Computed values

At the PET-MAD-S 1.6 (machine-learned potential) level, Sb2CS (R3m) shows a formation energy per atom of 0.73 eV atom⁻¹.
According to PBE+D3(BJ), In2Ga2AlP5 (R3m) (external pressure of 1.5 GPa) has a CBM effective mass of 0.11 m0.
According to GGA-PBE, HfTaN2 (P4/nmm) has a calculated E_g of 0.00 eV.
At the optB88-vdW level, beta-divanadium nitride (P-31m) (uniaxial strain ∥ [11-20]: +1%) shows a mean density of states in a window of roughly ±0.2 eV centred on E_F of 0.564 states/eV per atom.
At the GGA-PBE level, Mg5CuO6 (P2/m) shows a formation energy per atom of -2.32 eV atom⁻¹.
According to PBE+D3, Ga4Se3S (P3m1) has a cell volume per atom of 24.7 Å³/atom.
At the rev-vdW-DF2 level, germanium(II) selenide (P6_3mc) shows a total energy with respect to the NaCl-type structure of 154.0 meV atom⁻¹.
At the GGA-PBE level, iron metagermanate (C2/c) ((001)-plane biaxial strain: -1.5%) shows a magnetic moment of 0.80 μ_B/atom.
According to GGA-PBE, wurtzite magnesium telluride ((10-10)-plane biaxial strain: -1.5%) (remark: without LO-TO splitting) has a maximum zone-center phonon frequency (no LO-TO splitting) of 258 cm⁻¹.
At the GGA-PBEsol level, ZnIn2Se4 (Aem2) shows an energy relative to the ordered I-4 structure of 9.200 meV atom⁻¹.
At the GGA-PBE level, Sr2ZrRuO6 (C2/m) (+1.5% [100] uniaxial strain, lateral dimensions fixed) shows a magnetic moment of 0.20 μ_B/atom.
According to PET-MAD-S 1.6 (machine-learned potential), Ru2PS2Br (P2_1) (remark: without LO-TO splitting) has a maximum zone-center phonon frequency (no LO-TO splitting) of 453 cm⁻¹.
According to r²SCAN, Co2Sn (P63/mmc) (at 6 GPa) has a mean density of states in a window of roughly ±0.2 eV centred on E_F of 0.991 states/eV per atom, a spin polarization near E_F of -58.08 % and a maximum spin magnetic moment on a single atom of 1.536 μ_B.
At the PBE+D3(BJ) level, CuO (P63/mmc) (+1% biaxial strain in the (0001) plane) shows a cell volume per atom of 12.7 Å³/atom. As measured, unstrained CuO (C2/c) has a volume of 10.13 Å³/atom (diffraction).
At the GGA-PBEsol level, Si2CGe (Cm) shows a cell volume per atom of 14.9 Å³/atom.
At the r²SCAN level, BiAl3O6 (Cm) (remark: doubtful: it includes the strain energy of another functional's geometry) shows a formation energy per atom of -2.49 eV atom⁻¹.
At the GGA-PBEsol level, Rb4KNaAu2O2 (P4/mmm) ((001)-plane biaxial strain: -4.5%, cell clamped out of plane) (remark: doubtful: the gap is so narrow that the bands may be crossed or inverted) shows a calculated E_g of 0.08 eV.
At the PBE+D3(BJ) level, MgSn5O6 (P4mm) shows a cell volume per atom of 17.3 Å³/atom.
According to PET-OMat-S (machine-learned potential), InAl2NAs2 (Imm2) has a K_0 of 81 GPa.
According to GGA-PBE, TiMoAl (P3m1) has a calculated density of 5.829 g cm⁻³, a mean nearest-neighbour (NN) spacing of 2.795 angstrom, a unit-cell edge length a of 2.825 angstrom, a cell parameter along the c axis of 7.040 angstrom and a mean distance d_avg of the 12 nearest atoms from the Mo site of 2.838 angstrom.
According to SevenNet-l3i5 (machine-learned potential), RbLaSn2S6 (P4/mmm) has a VRH shear modulus G of 22.74 GPa, a polycrystalline Young's modulus (Hill) of 59.97 GPa, an elastic stiffness c11 of 82.92 GPa, an elastic stiffness c12 of 40.90 GPa, an elastic stiffness c13 of 32.82 GPa and an elastic stiffness c33 of 119.7 GPa.
At the PET-OMat-S (machine-learned potential) level, SnSi3C4 (P-43m) (remark: without LO-TO splitting) shows a maximum zone-center phonon frequency (no LO-TO splitting) of 785 cm⁻¹.
According to GGA-PBE, a 2D sheet of germanium(II) sulfide (ε_xx = +1.5%, other strain components zero, x ∥ shortest lattice vector) has a mean nearest-neighbour (NN) spacing of 2.419 angstrom, a thickness between the outermost atoms of 2.556 angstrom, a shortest S–neighbor distance in the first coordination shell of 2.419 angstrom and a longest S bond length in the first coordination shell of 2.477 angstrom.
At the GGA-PBEsol level, AuAlV2O6 (Pmm2) (at 5 GPa) shows a unit-cell edge length a of 3.531 angstrom, a lattice parameter b of 8.360 angstrom, a cell parameter along the c axis of 3.709 angstrom, a calculated density of 6.399 g cm⁻³, a mean nearest-neighbour (NN) spacing of 1.874 angstrom and a mean distance d_avg of the 5 nearest atoms from the V site of 1.869 angstrom.
According to PET-MAD-S 1.6 (machine-learned potential), WReS4 (P-6m2) (remark: doubtful: it includes the strain energy of another functional's geometry) has a formation energy per atom of -0.64 eV atom⁻¹.
According to GGA-PBEsol, a 2D sheet of SnGeSSe (ε_xx = +2%, other strain components zero, x ∥ shortest lattice vector) (remark: doubtful) has a CBM effective mass of 0.16 m0.
At the WC level, SnSi5C3Ge3 (P3m1) (uniaxial strain ∥ [0001]: +1%) shows a mean density of states in a window of roughly ±0.4 eV centred on E_F of 0.135 states/eV per atom.
At the HSE level, WZ gallium monoarsenide shows a calculated lowest direct bandgap of 1.424 eV. In the lab, GaAs (sphalerite, F-43m) shows a band gap of 1.42 eV (298 K).
According to DFT-LDA, V2CO (R-3m) has a formation energy per atom of -1.41 eV atom⁻¹.
At the GGA-PBE level, Sr2TiSnO6 (C2/m) shows a cell volume per atom of 13.0 Å³/atom.
At the GGA-PBE level, HoRhCoIn4 (Pnma) shows a cell volume per atom of 20.6 Å³/atom.
At the PET-MAD-S 1.6 (machine-learned potential) level, Ag11CuSn4 (Pmm2) ((001)-plane biaxial strain: +2.4%) shows a cell volume per atom of 18.8 Å³/atom.